Simulation summary

orthorhombic ordered TiSi0.5Ge0.5 [#47] was studied in PBEsol, where its volume equals 14.8 Å^3/atom.
tetragonal As2TaOsO8 [#82] was studied in PBE, where its volume equals 11.4 Å^3/atom.
Al4Te2SeS [P3m1] was studied in PBE+D3(BJ), where its volume equals 26.5 Å^3/atom.
rhombohedral MgAl [#166] (uniaxial strain ∥ [1-100]: -2%) was studied in PBEsol, where its volume equals 19.0 Å^3/atom.
Within MACE-MPA-0 (machine-learned potential), ZrHfO4 [R-3m] is found to have a volume of 11.2 Å^3/atom.
Within PBE, orthorhombic CuCdGa4Bi4 [#21] (under an applied pressure of 4.5 GPa) is found to have a volume of 24.5 Å^3/atom.
orthorhombic SrTaSn2Si2 [#38] was studied in PBE, where its volume equals 23.4 Å^3/atom.
Within SCAN, CuAu-ordered In0.5Ga0.5Sb (uniaxial strain ∥ [110]: -2%) is found to have a volume of 31.4 Å^3/atom.
zinc blende CdSe [#216] (uniaxial strain ∥ [001]: +3%) was studied in bond-order (force field), where its volume equals 27.8 Å^3/atom. Experiment gives unstrained CdSe (P63mc) a volume of 28.05 Å³/atom (diffraction).
MgSn2O5 [Cmcm] was studied in LAK, where its volume equals 13.1 Å^3/atom.
AlIn3P4 [Cm] was studied in PET-OMat-S (machine-learned potential), where its volume equals 24.9 Å^3/atom.
Within PET-OMAD-S (machine-learned potential), trigonal Si3CGe2 [#156] (-0.5% isotropic strain within the (10-10) plane) is found to have a volume of 17.1 Å^3/atom.